First-principles data

| Crystal | Space group | System | Method | Remark | Result | observed |
|---|---|---|---|---|---|---|
| LiNaO | P4/nmm | - | PBE0@PBE | - | calculated lowest direct band-gap energy E_dir 5.731 eV | - |
| Ge1 Hf4 O16 Si2 Sn1 | No. 115 | - | DFT-PBEsol | - | a-axis length 6.643 Å; c-axis lattice parameter 6.240 Å; calculated density 7.340 g cm⁻³; mean distance to the closest neighbouring atom 1.796 Å; distance from oxygen to the closest atom in its first coordination shell 1.643 Å; longest O–X distance (X = first-shell neighbor) 2.381 Å | - |
| In6 S1 Se2 Te6 | - | atomically thin sheet | PBE+D3(BJ) | doubtful | vacuum work function 5.26 eV | - |
| Hf1 O9 Pb3 Sn2 | No. 65 | - | DFT-r2SCAN | doubtful | hole effective mass (harmonic mean over directions) 1.600 m_0 | - |
| WC-type niobium nitride | - | - | revTPSS | - | mean atomic volume 11.0 Å³ per atom | volume = 10.44 Å³/atom (diffraction) |
| MgGeP2 (magnesium germanium phosphide) | No. 33 | - | PBE0@PBE | - | calculated lowest direct band-gap energy E_dir 3.020 eV | MgGeP2 (sphalerite, F-43m): band gap = 2.0 eV |
| C1 Si5 | No. 156 | - | DFT-PBEsol | - | stiffness matrix element C33 266.3 GPa; stiffness matrix element C44 55.32 GPa | - |
| N8 Si3 Zr3 | No. 6 | - | PET-OMat-S (machine-learned potential) | - | mean atomic volume 13.8 Å³ per atom | - |